Relaxed structures from a DFT study of interstitial As in ZnTe (F-43m)

They can include metastable forms and reference structures, such as a clean host or a free molecule. Learned potentials proposed many of the starting structures, and made any amorphous part.

A periodic cell (AsTe64Zn64, charge -1), relaxed in r2SCAN+rVV10:
129
Lattice="-12.1628 0 12.1628 0 12.1628 12.1628 -12.1628 12.1628 0" pbc="T T T"
Zn -3.091 3.108 0.031
Zn -0.33 0.425 0.323
Zn -9.149 12.148 3.006
Zn -6.113 3.058 3.062
Zn -0.031 3.107 3.089
Zn -3.062 6.118 3.062
Zn -3.2 0.094 3.199
Te -7.609 7.602 4.55
Te -10.66 10.638 4.537
Te -4.569 4.57 4.569
Te -13.7 13.718 4.598
Zn -6.073 -0.001 6.072
Zn -9.123 3.063 6.086
Zn -3.063 3.059 6.113
Zn -6.079 6.111 6.078
Zn -9.123 9.135 6.06
Zn -12.168 12.163 6.068
Zn -9.111 15.176 6.065
Zn -12.18 18.188 6.05
Te -7.601 4.582 7.6
Te -10.647 7.613 7.59
Te -4.551 7.602 7.608
Te -13.689 10.644 7.598
Te -7.599 10.641 7.599
Te -16.74 13.686 7.61
Te -10.643 13.675 7.597
Te -13.694 16.713 7.611
Zn -9.108 0.14 9.11
Zn -12.169 3.102 9.12
Zn -6.088 3.065 9.122
Zn -15.21 6.091 9.117
Zn -9.12 6.11 9.113
Zn -12.167 9.129 9.12
Zn -6.063 9.133 9.122
Zn -3.012 12.149 9.144
Zn -15.22 12.162 9.124
Zn -9.12 12.164 9.118
Zn -12.158 15.206 9.124
Zn -6.068 15.177 9.11
Zn -15.201 18.227 9.154
Te -10.648 4.603 10.645
Te -13.692 7.61 10.641
Te -7.595 7.61 10.644
Te -16.748 10.634 10.627
Te -10.644 10.643 10.644
Te -13.685 13.677 10.64
Te -7.598 13.676 10.644
Te -16.727 16.716 10.649
Te -10.641 16.72 10.64
Te -13.655 19.752 10.569
Te -4.538 10.638 10.659
Te -19.761 13.742 10.664
Te -11.663 22.557 11.661
Zn -18.261 12.169 12.148
Zn -15.122 21.289 12.149
Zn -9.124 3.103 12.167
Zn -12.177 6.106 12.175
Zn -6.069 6.092 12.163
Zn -15.223 9.133 12.158
Zn -9.122 9.128 12.165
Zn -12.17 12.166 12.168
Zn -6.07 12.162 12.166
Zn -15.198 15.205 12.17
Zn -9.126 15.206 12.157
Zn -6.049 18.188 12.181
Zn -12.155 18.288 12.154
Te -19.802 10.642 13.628
Te -13.703 4.598 13.703
Te -16.735 7.606 13.684
Te -10.642 7.61 13.692
Te -13.686 10.638 13.686
Te -7.6 10.643 13.688
Te -16.722 13.675 13.678
Te -10.641 13.676 13.685
Te -4.597 13.717 13.699
Te -19.749 16.743 13.694
Te -13.67 16.729 13.671
Te -7.61 16.712 13.693
Te -16.697 19.764 13.662
Te -10.568 19.752 13.653
Te -22.793 13.816 13.763
Te -13.904 22.863 13.905
Zn -12.149 21.288 15.119
Zn -9.118 6.091 15.21
Zn -18.279 9.14 15.175
Zn -12.16 9.133 15.222
Zn -6.077 9.101 15.179
Zn -15.21 12.16 15.209
Zn -9.126 12.16 15.219
Zn -18.241 15.194 15.2
Zn -12.171 15.205 15.197
Zn -15.201 18.235 15.197
Zn -9.153 18.227 15.199
Te -13.684 7.606 16.736
Te -16.722 10.624 16.721
Te -10.63 10.634 16.749
Te -19.765 13.655 16.7
Te -13.678 13.674 16.721
Te -7.61 13.684 16.739
Te -22.79 16.718 16.725
Te -16.718 16.711 16.717
Te -10.649 16.716 16.727
Te -19.749 19.756 16.715
Te -13.664 19.763 16.693
Te -16.77 22.775 16.77
Zn -18.236 12.158 18.231
Zn -15.203 15.193 18.238
Zn -18.237 18.229 18.234
Zn -12.166 18.255 18.229
Zn -15.179 21.263 18.237
Zn -15.178 9.14 18.278
Zn -12.151 12.169 18.261
Zn -21.264 21.259 18.274
Te -19.743 16.681 19.742
Te -13.696 16.742 19.747
Te -22.794 19.638 19.675
Te -16.714 19.754 19.746
Te -19.715 22.813 19.716
Te -13.63 10.641 19.803
Te -16.704 13.655 19.761
Te -10.664 13.74 19.761
Zn -24.116 21.356 21.24
Zn -21.262 18.214 21.261
Zn -18.273 21.258 21.261
As -21.974 22.349 21.977
Te -13.769 13.817 22.788
Te -16.725 16.718 22.789
Te -19.671 19.635 22.791
Zn -21.236 21.354 24.113

A periodic cell (AsTe64Zn64, charge +1), relaxed in r2SCAN+rVV10:
129
Lattice="-12.1628 0 12.1628 0 12.1628 12.1628 -12.1628 12.1628 0" pbc="T T T"
As -10.239 11.324 2.389
Zn -6.103 3.074 3.05
Zn -9.133 6.104 3.039
Zn -0.096 3.111 3.159
Te -7.615 7.676 4.522
Te -4.596 4.615 4.561
Te -13.797 13.727 4.581
Te -11.032 10.558 4.768
Zn -6.094 0.026 6.096
Zn -9.119 3.052 6.08
Zn -3.113 3.121 6.111
Zn -12.157 6.074 6.091
Zn -6.113 6.154 6.071
Zn -9.127 9.169 6.066
Zn -9.166 15.239 6.101
Zn -12.331 12.348 6.217
Te -7.604 4.589 7.584
Te -10.629 7.605 7.594
Te -4.566 7.629 7.596
Te -13.7 10.628 7.624
Te -7.612 10.676 7.585
Te -16.744 13.713 7.612
Te -10.646 13.725 7.636
Te -13.691 16.756 7.608
Zn -9.121 0.004 9.12
Zn -12.15 3.037 9.125
Zn -6.089 3.092 9.115
Zn -15.199 6.086 9.127
Zn -9.125 6.069 9.133
Zn -3.047 6.118 9.125
Zn -18.247 9.132 9.133
Zn -12.139 9.122 9.133
Zn -6.112 9.128 9.104
Zn -3.053 12.133 9.111
Zn -15.162 12.223 9.088
Zn -9.123 12.18 9.137
Zn -6.083 15.21 9.128
Zn -12.158 15.278 9.148
Te -13.645 7.581 10.634
Te -7.617 7.605 10.638
Te -16.599 10.62 10.551
Te -10.639 10.651 10.643
Te -4.605 10.652 10.626
Te -19.734 13.677 10.633
Te -13.655 13.715 10.634
Te -7.615 13.708 10.647
Te -16.721 16.748 10.641
Te -13.691 19.795 10.649
Te -10.615 4.511 10.68
Te -10.63 16.774 10.66
Zn -17.989 12.269 11.984
Zn -3.117 9.113 12.139
Zn -0.154 12.159 12.086
Zn -15.15 15.269 12.14
Zn -18.241 6.102 12.157
Zn -12.131 6.071 12.163
Zn -6.102 6.084 12.15
Zn -15.147 9.12 12.151
Zn -9.12 9.132 12.167
Zn -21.259 9.183 12.199
Zn -12.147 12.193 12.157
Zn -6.102 12.183 12.162
Zn -21.205 15.169 12.19
Zn -9.127 15.236 12.173
Zn -3.067 15.214 12.167
Zn -12.143 18.312 12.167
Te -19.272 10.491 13.414
Te -13.674 4.553 13.671
Te -16.62 7.536 13.656
Te -10.636 7.603 13.682
Te -13.653 10.652 13.671
Te -7.606 10.65 13.684
Te -16.638 13.732 13.671
Te -10.633 13.701 13.686
Te -4.593 13.709 13.686
Te -23.024 13.752 13.661
Te -19.751 16.717 13.708
Te -13.646 16.765 13.676
Te -7.607 16.757 13.686
Te -16.762 19.755 13.684
Te -10.643 19.831 13.723
Te -13.786 22.797 13.672
Zn -15.151 6.057 15.224
Zn -9.117 6.099 15.204
Zn -18.055 9.031 15.227
Zn -12.149 9.134 15.203
Zn -6.097 9.13 15.207
Zn -20.289 12.074 15.169
Zn -15.155 12.178 15.193
Zn -9.122 12.175 15.204
Zn -3.112 12.166 15.201
Zn -12.15 15.227 15.2
Zn -18.144 15.259 15.183
Zn -15.245 18.218 15.172
Zn -12.383 21.172 15.194
Te -13.66 7.609 16.727
Te -10.634 10.648 16.724
Te -16.654 10.652 16.736
Te -13.656 13.698 16.726
Te -7.604 13.694 16.726
Te -10.634 16.74 16.727
Te -22.808 16.752 16.739
Te -19.766 19.767 16.731
Te -16.753 22.808 16.743
Te -19.591 13.798 16.828
Te -16.697 16.737 16.755
Te -13.786 19.675 16.769
Zn -9.119 9.136 18.246
Zn -12.145 12.174 18.246
Zn -18.246 18.259 18.25
Zn -12.157 6.12 18.277
Zn -15.161 9.125 18.265
Zn -18.148 12.149 18.299
Zn -15.168 15.208 18.256
Zn -15.244 21.287 18.254
Te -13.651 10.647 19.779
Te -16.689 13.701 19.792
Te -10.63 13.69 19.768
Te -19.761 16.725 19.764
Te -13.664 16.728 19.786
Te -22.787 19.785 19.786
Te -16.736 19.76 19.786
Te -19.761 22.81 19.773
Zn -21.26 18.262 21.288
Zn -24.301 21.303 21.314
Te -13.75 13.712 22.756
Te -16.73 16.734 22.803
Te -19.768 19.783 22.817
Te -22.802 22.844 22.843

A periodic cell (AsTe64Zn64, charge +3), relaxed in r2SCAN+rVV10:
129
Lattice="-12.1628 0 12.1628 0 12.1628 12.1628 -12.1628 12.1628 0" pbc="T T T"
Zn -0.043 0.026 0.043
Zn -3.022 3.005 0.037
Zn -6.011 6 0.047
Zn -9.21 9.201 0.067
Zn -3.038 0.007 3.038
Zn -0.037 3.005 3.021
Zn -3.047 6.056 3.048
Zn -6.066 3.037 3.051
Zn -9.119 6.088 3.066
Zn -12.174 9.137 3.056
Zn -6.092 9.115 3.067
Zn -9.147 12.164 3.052
Te -4.569 4.559 4.57
Te -7.604 7.599 4.57
Te -10.645 10.636 4.568
Te -13.693 13.672 4.57
Zn -6.036 0.032 6.035
Zn -0.045 6.002 6.011
Zn -15.174 9.165 6.043
Zn -9.195 15.158 6.027
Zn -3.051 3.037 6.065
Zn -9.121 3.061 6.089
Zn -12.149 6.087 6.09
Zn -6.09 6.082 6.089
Zn -9.127 9.12 6.086
Zn -3.068 9.116 6.09
Zn -6.093 12.144 6.092
Zn -12.171 12.152 6.069
Te -7.605 4.56 7.605
Te -10.642 7.599 7.604
Te -4.57 7.599 7.604
Te -13.682 10.63 7.611
Te -7.604 10.633 7.604
Te -16.736 13.683 7.609
Te -10.644 13.671 7.608
Te -13.691 16.725 7.607
Zn -12.165 3.044 9.145
Zn -6.089 3.061 9.119
Zn -9.122 6.084 9.121
Zn -3.066 6.088 9.118
Zn -12.148 9.114 9.12
Zn -6.087 9.12 9.126
Zn -9.119 12.142 9.117
Zn -15.178 12.189 9.095
Zn -3.051 12.164 9.147
Zn -12.209 15.158 9.09
Zn -9.186 0.055 9.183
Zn -15.159 6.031 9.172
Zn -0.066 9.203 9.209
Zn -18.091 9.258 9.213
Zn -6.026 15.156 9.194
Zn -9.286 18.078 9.293
Te -10.639 4.561 10.638
Te -13.678 7.595 10.644
Te -7.604 7.599 10.642
Te -10.641 10.636 10.64
Te -4.567 10.636 10.645
Te -19.767 13.688 10.643
Te -7.609 13.67 10.645
Te -16.73 16.726 10.642
Te -13.695 19.758 10.643
Te -16.656 10.712 10.726
Te -13.694 13.675 10.654
Te -10.746 16.62 10.746
Zn -6.091 6.087 12.147
Zn -9.121 9.115 12.146
Zn -9.146 3.044 12.162
Zn -12.162 6.054 12.161
Zn -15.17 9.09 12.193
Zn -3.056 9.136 12.171
Zn -18.277 12.2 12.198
Zn -12.156 12.155 12.153
Zn -6.069 12.151 12.17
Zn -15.215 15.215 12.16
Zn -9.092 15.158 12.208
Zn -12.213 18.275 12.212
Te -13.686 4.559 13.687
Te -16.733 7.602 13.688
Te -10.645 7.596 13.677
Te -19.763 10.637 13.694
Te -7.612 10.631 13.682
Te -13.686 10.65 13.685
Te -22.806 13.681 13.686
Te -16.721 13.687 13.688
Te -10.655 13.675 13.694
Te -4.57 13.672 13.693
Te -19.766 16.722 13.678
Te -13.7 16.719 13.7
Te -7.608 16.724 13.692
Te -16.739 19.757 13.682
Te -10.645 19.757 13.697
Te -13.696 22.795 13.696
Zn -9.173 6.03 15.156
Zn -12.195 9.091 15.168
Zn -6.044 9.165 15.172
Zn -15.214 12.162 15.212
Zn -9.096 12.19 15.176
Zn -18.275 15.183 15.182
Zn -12.162 15.216 15.213
Zn -15.192 18.274 15.19
Te -13.687 7.604 16.734
Te -16.729 10.64 16.729
Te -10.727 10.713 16.654
Te -19.764 13.68 16.736
Te -13.689 13.688 16.72
Te -7.61 13.683 16.736
Te -22.824 16.699 16.694
Te -16.68 16.666 16.677
Te -10.643 16.725 16.73
Te -19.78 19.757 16.721
Te -13.683 19.757 16.739
Te -16.725 22.803 16.725
Zn -9.218 9.256 18.088
Zn -18.142 18.169 18.139
Zn -12.2 12.201 18.274
Zn -15.185 15.185 18.272
Te -13.694 10.637 19.762
Te -16.734 13.68 19.764
Te -10.645 13.689 19.766
Te -19.779 16.718 19.78
Te -13.68 16.722 19.767
Te -22.811 19.761 19.779
Te -16.723 19.756 19.779
Te -19.781 22.799 19.778
As -19.888 19.728 19.886
Te -13.686 13.681 22.807
Te -16.694 16.698 22.825
Te -19.775 19.763 22.814
Te -22.83 22.837 22.831

A periodic cell (AsTe64Zn64, atomic moments summing to 0.6 μB), relaxed in r2SCAN+rVV10:
129
Lattice="-12.1628 0 12.1628 0 12.1628 12.1628 -12.1628 12.1628 0" pbc="T T T"
Zn -3.086 3.095 0.031
Zn -6.047 6.046 0.023
Zn -0.298 0.38 0.292
Zn -9.133 12.146 3.033
Zn -6.104 3.063 3.052
Zn -0.029 3.095 3.087
Zn -9.12 6.06 3.06
Zn -3.055 6.107 3.057
Zn -3.159 0.079 3.163
Te -4.566 4.568 4.567
Te -7.604 7.607 4.557
Te -10.653 10.641 4.556
Te -13.693 13.71 4.596
Zn -6.039 0.038 6.042
Zn -9.12 3.062 6.077
Zn -3.052 3.064 6.104
Zn -0.022 6.048 6.051
Zn -12.161 6.093 6.072
Zn -6.079 6.103 6.078
Zn -15.189 9.117 6.082
Zn -9.122 9.13 6.075
Zn -12.167 12.167 6.082
Zn -9.118 15.187 6.076
Te -7.598 4.573 7.597
Te -10.644 7.609 7.598
Te -4.557 7.606 7.604
Te -13.684 10.644 7.601
Te -7.602 10.645 7.602
Te -16.722 13.695 7.61
Te -10.643 13.681 7.602
Te -13.684 16.721 7.607
Zn -9.077 0.146 9.074
Zn -12.161 3.09 9.121
Zn -6.083 3.06 9.121
Zn -15.2 6.086 9.12
Zn -9.115 6.1 9.114
Zn -3.064 6.056 9.12
Zn -12.165 9.128 9.121
Zn -6.076 9.13 9.122
Zn -3.036 12.147 9.13
Zn -15.206 12.165 9.122
Zn -9.122 12.167 9.122
Zn -12.159 15.206 9.124
Zn -6.077 15.188 9.119
Zn -9.108 18.219 9.109
Te -10.645 4.592 10.644
Te -13.687 7.607 10.641
Te -7.598 7.608 10.644
Te -16.729 10.64 10.633
Te -10.643 10.643 10.643
Te -13.682 13.682 10.64
Te -7.6 13.681 10.644
Te -16.73 16.716 10.649
Te -10.64 16.722 10.641
Te -13.706 19.722 10.612
Te -4.556 10.64 10.653
Te -19.757 13.725 10.661
Te -11.561 22.5 11.557
Zn -18.249 12.165 12.147
Zn -9.126 3.088 12.161
Zn -12.172 6.102 12.172
Zn -6.076 6.091 12.163
Zn -15.209 9.131 12.159
Zn -9.121 9.128 12.164
Zn -12.163 12.168 12.163
Zn -6.08 12.168 12.168
Zn -15.2 15.203 12.165
Zn -9.124 15.205 12.159
Zn -12.162 18.257 12.162
Zn -15.182 21.287 12.167
Te -19.8 10.639 13.635
Te -13.697 4.59 13.699
Te -16.727 7.611 13.686
Te -10.641 7.607 13.688
Te -13.681 10.641 13.682
Te -7.6 10.644 13.685
Te -16.724 13.676 13.678
Te -10.64 13.681 13.683
Te -4.592 13.71 13.697
Te -19.757 16.732 13.688
Te -13.681 16.722 13.681
Te -7.606 16.721 13.684
Te -10.608 19.726 13.701
Te -16.716 19.764 13.681
Te -22.788 13.781 13.759
Te -13.852 22.846 13.854
Zn -9.121 6.086 15.201
Zn -18.268 9.138 15.184
Zn -12.159 9.131 15.209
Zn -6.085 9.116 15.192
Zn -15.204 12.164 15.203
Zn -9.123 12.164 15.206
Zn -18.241 15.198 15.199
Zn -12.165 15.203 15.199
Zn -15.201 18.241 15.2
Zn -12.164 21.287 15.18
Te -13.684 7.61 16.729
Te -16.722 10.634 16.722
Te -10.631 10.637 16.732
Te -19.764 13.668 16.711
Te -13.678 13.676 16.724
Te -7.607 13.693 16.723
Te -22.794 16.723 16.728
Te -16.717 16.714 16.717
Te -10.649 16.718 16.728
Te -19.751 19.748 16.713
Te -13.679 19.765 16.714
Te -16.745 22.786 16.746
Zn -18.241 12.162 18.237
Zn -12.15 12.162 18.245
Zn -15.2 15.198 18.239
Zn -18.236 18.231 18.235
Zn -21.246 21.284 18.241
Zn -15.185 9.137 18.267
Te -22.783 19.683 19.689
Te -16.708 19.748 19.747
Te -19.67 22.817 19.677
Te -13.636 10.639 19.801
Te -16.713 13.669 19.762
Te -10.661 13.726 19.753
Te -19.75 16.696 19.75
Te -13.687 16.735 19.753
Zn -24.251 21.224 21.244
Zn -18.232 21.281 21.248
As -21.911 22.312 21.922
Te -13.761 13.784 22.783
Te -16.725 16.722 22.795
Te -19.68 19.678 22.782
Zn -21.233 21.223 24.243

A periodic cell (AsTe64Zn64, charge +2, atomic moments summing to 0.6 μB), relaxed in r2SCAN+rVV10:
129
Lattice="-12.1628 0 12.1628 0 12.1628 12.1628 -12.1628 12.1628 0" pbc="T T T"
Zn -3.056 3.046 0.015
Zn -6.069 6.069 0.011
As -10.419 11.092 2.208
Zn -9.111 6.064 3.046
Zn -6.087 3.047 3.053
Zn -2.994 6.049 3.064
Zn -12.219 15.249 3.152
Te -7.571 7.61 4.522
Te -4.56 4.568 4.56
Te -13.751 13.694 4.559
Te -10.89 10.542 4.727
Zn -6.084 0.006 6.085
Zn -9.103 3.04 6.078
Zn -3.069 3.081 6.108
Zn -12.139 6.048 6.093
Zn -6.066 6.096 6.08
Zn -15.225 9.124 6.1
Zn -9.035 9.072 6.098
Zn -3.008 9.108 6.098
Zn -6 12.122 6.126
Zn -9.165 15.256 6.128
Zn -12.166 18.261 6.105
Zn -12.29 12.319 6.194
Te -7.584 4.566 7.587
Te -10.623 7.593 7.59
Te -4.556 7.606 7.597
Te -13.661 10.616 7.61
Te -7.6 10.653 7.593
Te -16.706 13.672 7.599
Te -10.633 13.703 7.632
Te -13.681 16.73 7.609
Zn -12.141 3.028 9.111
Zn -6.038 3.069 9.084
Zn -15.187 6.073 9.128
Zn -9.091 6.064 9.122
Zn -3.039 6.091 9.116
Zn -18.235 9.122 9.117
Zn -12.121 9.113 9.138
Zn -6.085 9.108 9.112
Zn -0.002 9.113 9.118
Zn -3.047 12.132 9.11
Zn -15.151 12.181 9.099
Zn -9.117 12.16 9.141
Zn -6.075 15.197 9.138
Zn -9.121 18.243 9.122
Zn -12.162 15.245 9.15
Te -13.636 7.57 10.636
Te -7.603 7.594 10.639
Te -16.626 10.605 10.588
Te -10.622 10.636 10.648
Te -4.587 10.643 10.631
Te -19.706 13.657 10.593
Te -13.654 13.682 10.641
Te -7.606 13.685 10.644
Te -16.708 16.724 10.638
Te -13.679 19.764 10.64
Te -10.62 4.521 10.661
Te -10.627 16.744 10.659
Zn -18.019 12.258 12.014
Zn -6.076 6.076 12.138
Zn -3.104 9.076 12.115
Zn -0.122 12.14 12.066
Zn -21.13 15.232 12.078
Zn -15.152 15.233 12.139
Zn -12.127 6.075 12.177
Zn -15.136 9.105 12.162
Zn -9.106 9.12 12.169
Zn -12.14 12.164 12.164
Zn -6.097 12.162 12.163
Zn -9.121 15.204 12.168
Zn -12.164 18.261 12.155
Te -19.423 10.534 13.483
Te -13.649 4.533 13.677
Te -16.645 7.551 13.662
Te -10.627 7.598 13.686
Te -13.65 10.634 13.682
Te -7.597 10.638 13.685
Te -22.858 13.71 13.689
Te -16.652 13.709 13.686
Te -10.631 13.681 13.684
Te -4.578 13.69 13.68
Te -19.746 16.714 13.702
Te -13.654 16.734 13.684
Te -7.598 16.724 13.685
Te -16.743 19.744 13.682
Te -10.636 19.79 13.713
Te -13.774 22.786 13.664
Zn -20.538 12.326 14.989
Zn -9.115 6.097 15.204
Zn -18.084 9.05 15.243
Zn -12.143 9.119 15.213
Zn -6.092 9.117 15.201
Zn -15.149 12.16 15.2
Zn -9.116 12.161 15.205
Zn -3.112 12.158 15.206
Zn -18.159 15.248 15.187
Zn -12.146 15.2 15.2
Zn -15.236 18.204 15.17
Zn -12.382 21.136 15.201
Te -13.665 7.595 16.727
Te -16.667 10.645 16.735
Te -10.629 10.637 16.727
Te -13.658 13.684 16.727
Te -7.596 13.679 16.726
Te -22.797 16.741 16.736
Te -16.699 16.726 16.749
Te -10.627 16.72 16.723
Te -19.76 19.757 16.729
Te -16.736 22.788 16.737
Te -19.644 13.769 16.819
Te -13.766 19.667 16.78
Zn -12.142 12.159 18.241
Zn -15.175 15.194 18.247
Zn -18.239 18.252 18.249
Zn -21.281 21.284 18.243
Te -13.662 10.643 19.767
Te -16.7 13.688 19.782
Te -10.627 13.682 19.762
Te -19.75 16.721 19.776
Te -13.665 16.712 19.778
Te -16.718 19.748 19.78
Te -22.794 19.765 19.775
Te -19.754 22.794 19.767
Zn -9.11 12.159 21.254
Te -13.725 13.707 22.77
Te -16.718 16.721 22.808
Te -19.74 19.747 22.801
Te -22.796 22.817 22.811
Zn -21.271 21.26 24.281

A periodic cell (AsTe27Zn27, charge -1), relaxed in r2SCAN+rVV10 with forces of up to 0.13 eV/Å left:
55
Lattice="9.1221 0 -9.1221 0 9.1221 -9.1221 9.1221 9.1221 0" pbc="T T T"
Te 13.747 13.601 -16.783
Te 16.694 16.651 -16.654
Te 10.701 10.642 -16.635
Zn 12.234 15.136 -15.266
Zn 9.117 12.125 -15.219
Te 10.699 13.56 -13.83
Te 13.799 16.67 -13.814
Te 7.62 10.617 -13.677
Te 13.764 10.592 -13.685
Te 16.79 13.6 -13.679
Te 10.674 7.57 -13.649
Zn 12.223 12.154 -12.22
Zn 15.232 15.147 -12.212
Zn 9.141 9.11 -12.142
Zn 6.109 12.15 -12.141
Zn 9.358 15.134 -12.128
Zn 12.255 18.044 -12.142
As 11.457 15.908 -11.153
Te 10.667 4.487 -10.654
Te 7.616 7.549 -10.66
Te 13.733 7.575 -10.659
Te 4.58 10.563 -10.67
Te 10.688 10.637 -10.667
Te 7.683 13.679 -10.671
Te 13.689 13.677 -10.671
Te 16.516 10.831 -10.591
Zn 6.133 15.172 -9.162
Zn 9.159 6.052 -9.141
Zn 6.122 9.106 -9.126
Zn 12.202 9.114 -9.146
Zn 3.063 12.088 -9.146
Zn 9.165 12.157 -9.13
Zn 5.963 3.178 -9.044
Zn 3.003 6.16 -9.012
Zn 8.826 0.272 -8.734
Te 7.623 4.56 -7.595
Te 4.604 7.601 -7.572
Te 10.698 7.558 -7.637
Te 7.676 10.587 -7.612
Te 13.687 10.639 -7.605
Te 10.643 13.687 -7.589
Zn 6.114 0.012 -6.108
Zn 6.129 6.088 -6.063
Zn 9.191 9.074 -6.063
Zn 6.145 12.123 -6.103
Zn 12.17 12.166 -6.108
Zn 0.027 6.056 -6.031
Zn 3.09 9.095 -6.03
Te 4.596 4.532 -4.569
Te 7.683 7.499 -4.566
Te 10.767 10.595 -4.615
Zn 3.083 6.034 -3.025
Zn 6.195 9.08 -3.043
Zn 9.179 12.03 -3.037
Te 9.715 8.715 -1.814

A periodic cell (AsTe27Zn27, charge +1), relaxed in r2SCAN+rVV10 with forces of up to 0.14 eV/Å left:
55
Lattice="9.1221 0 -9.1221 0 9.1221 -9.1221 9.1221 9.1221 0" pbc="T T T"
Te 10.68 10.558 -16.775
Te 13.718 13.671 -16.685
Te 16.769 16.771 -16.663
Zn 9.133 6.084 -15.154
Te 11.049 13.498 -13.919
Te 10.659 7.6 -13.656
Te 7.596 10.623 -13.68
Te 13.725 10.569 -13.709
Te 16.741 13.674 -13.659
Te 13.734 16.767 -13.634
As 8.793 13.031 -12.579
Zn 9.144 3.06 -12.131
Zn 6.119 6.08 -12.143
Zn 12.169 6.091 -12.132
Zn 9.152 9.126 -12.136
Zn 15.193 9.176 -12.103
Zn 5.983 12.145 -12.074
Zn 12.317 12.062 -12.131
Te 10.534 16.609 -10.745
Te 10.667 4.559 -10.612
Te 7.624 7.602 -10.632
Te 13.665 7.637 -10.625
Te 4.515 10.562 -10.606
Te 10.637 10.685 -10.643
Te 16.742 10.654 -10.624
Te 13.714 13.677 -10.639
Te 7.416 13.565 -10.283
Zn 12.093 15.155 -9.183
Zn 6.114 3.063 -9.1
Zn 9.144 6.09 -9.12
Zn 6.077 9.075 -9.101
Zn 12.133 9.17 -9.142
Zn 3.059 12.164 -9.104
Zn 15.099 6.258 -8.964
Zn 9.15 12.085 -8.979
Te 4.502 7.537 -7.662
Te 7.637 4.57 -7.587
Te 10.642 7.636 -7.615
Te 7.574 10.58 -7.564
Te 13.658 10.686 -7.62
Te 10.639 13.682 -7.559
Zn 9.194 3.009 -6.203
Zn 12.307 6.264 -6.188
Zn 6.035 6.057 -6.117
Zn 3.061 9.073 -6.087
Zn 9.172 9.171 -6.075
Zn 15.142 9.161 -6.134
Zn 3.057 3.064 -6.043
Zn 6.121 12.147 -6.035
Te 7.43 7.769 -4.711
Te 4.576 4.567 -4.519
Te 10.651 10.658 -4.537
Zn 8.749 6.305 -3.162
Zn 12.1 9.09 -3.032
Zn 9.134 9.086 -0.058

A periodic cell (AsTe64Zn64, atomic moments summing to 0.5 μB), relaxed in r2SCAN+rVV10:
129
Lattice="-12.1628 0 12.1628 0 12.1628 12.1628 -12.1628 12.1628 0" pbc="T T T"
Zn -6.085 6.088 0.003
Zn -3.041 0.015 3.048
Zn -6.082 3.049 3.045
Zn -0.006 3.043 3.045
Zn -9.125 6.086 3.043
Zn -3.043 6.09 3.045
Zn -9.135 12.136 3.054
Te -4.56 4.564 4.566
Te -7.602 7.602 4.562
Te -10.655 10.616 4.578
Te -13.684 13.685 4.57
Zn -3.046 3.041 6.09
Zn -9.117 3.053 6.092
Zn -12.158 6.073 6.088
Zn -6.081 6.088 6.077
Zn -9.129 9.107 6.091
Zn -6.077 12.145 6.109
Zn -12.167 12.159 6.087
Zn -9.127 15.208 6.086
Te -16.709 13.584 7.524
Te -7.577 4.558 7.613
Te -10.632 7.573 7.613
Te -4.576 7.653 7.573
Te -13.672 10.612 7.595
Te -7.621 10.65 7.598
Te -10.649 13.686 7.604
Te -13.645 16.736 7.564
Zn -2.922 6.251 8.998
Zn -18.23 15.1 9.026
Zn -9.126 0.003 9.124
Zn -12.156 3.054 9.127
Zn -15.204 6.085 9.121
Zn -9.11 6.053 9.141
Zn -18.243 9.127 9.125
Zn -12.155 9.103 9.119
Zn -6.07 9.195 9.098
Zn -15.193 12.135 9.113
Zn -9.13 12.178 9.123
Zn -12.171 15.204 9.127
Zn -9.127 18.252 9.123
Te -16.254 16.413 10.17
Te -13.685 7.601 10.645
Te -7.671 7.741 10.58
Te -16.73 10.645 10.648
Te -10.645 10.64 10.631
Te -4.556 10.677 10.641
Te -13.602 13.584 10.629
Te -19.785 13.681 10.633
Te -7.605 13.692 10.642
Te -10.647 16.727 10.642
Te -10.636 4.556 10.668
Te -13.658 19.814 10.656
Zn -15.107 15.101 12.146
As -18.182 16.422 12.084
Zn -15.203 3.05 12.164
Zn -12.169 6.086 12.167
Zn -6.071 6.552 12.177
Zn -21.285 9.129 12.166
Zn -15.208 9.127 12.161
Zn -9.151 9.183 12.185
Zn -3.011 9.197 12.152
Zn -12.124 12.124 12.184
Zn -0.03 12.14 12.154
Zn -18.25 12.184 12.158
Zn -6.084 12.187 12.166
Zn -21.367 15.127 12.2
Zn -9.126 15.212 12.163
Zn -12.161 18.252 12.16
Te -13.684 4.566 13.688
Te -16.726 7.604 13.685
Te -10.674 7.644 13.679
Te -19.763 10.645 13.679
Te -13.694 10.648 13.684
Te -7.606 10.669 13.691
Te -22.872 13.605 13.708
Te -16.721 13.685 13.692
Te -10.645 13.69 13.687
Te -4.559 13.693 13.688
Te -13.693 16.721 13.658
Te -7.604 16.726 13.686
Te -10.643 19.765 13.684
Te -13.676 22.813 13.705
Te -16.646 19.911 13.767
Te -20.146 16.523 14.054
Zn -18.25 9.13 15.202
Zn -12.187 9.154 15.213
Zn -6.102 9.185 15.237
Zn -15.211 12.174 15.199
Zn -9.13 12.183 15.213
Zn -12.173 15.216 15.199
Zn -15.211 18.213 15.201
Zn -12.169 21.27 15.213
Zn -9.256 6.222 15.332
Zn -18.287 15.136 15.274
Te -13.688 7.615 16.727
Te -16.732 10.655 16.717
Te -10.648 10.654 16.729
Te -13.689 13.693 16.72
Te -7.604 13.689 16.727
Te -16.752 16.718 16.715
Te -10.64 16.719 16.723
Te -13.685 19.734 16.724
Te -16.708 22.803 16.73
Te -19.789 13.612 16.787
Te -22.85 16.73 16.768
Te -19.762 19.804 16.752
Zn -12.166 6.101 18.246
Zn -15.201 9.162 18.222
Zn -6.101 12.124 18.206
Zn -12.165 12.19 18.242
Zn -15.21 15.217 18.236
Zn -18.25 18.25 18.247
Zn -15.198 21.266 18.24
Zn -9.132 9.152 18.266
Te -13.682 10.659 19.76
Te -16.725 13.691 19.762
Te -10.64 13.693 19.768
Te -19.768 16.729 19.766
Te -13.685 16.721 19.767
Te -22.808 19.776 19.768
Te -16.727 19.763 19.766
Te -19.766 22.81 19.773
Zn -12.147 9.157 21.278
Zn -15.197 12.19 21.277
Zn -18.246 15.213 21.284
Te -13.681 13.69 22.806
Te -16.725 16.728 22.807
Te -19.765 19.767 22.808
Te -22.804 22.811 22.809
